Calculations on CsSbSe2 (P21/c) with r2SCAN+D4 yield a formation energy of -0.83 eV atom⁻¹.
Calculations on CaB3O3(OH)5·4H2O (P21/c) with DFT-LDA yield a calculated electronic band gap of 5.38 eV.
Calculations on triniobium octabromide (Nb3Br8) (R-3m) with HSE06+D3 yield a calculated electronic band gap of 1.12 eV. When Nb3Br8 (R-3m) is measured, the optical gap is 0.37 eV (layer-dimerized low-temperature phase, single crystal, FTIR transmission spectroscopy).
With LC-ωPBE, we obtain for BGSe (BaGa4Se7) (Pc) (on the r2SCAN+rVV10 structure) a calculated electronic band gap of 7.18 eV. As measured, it has a band gap of 2.73 eV.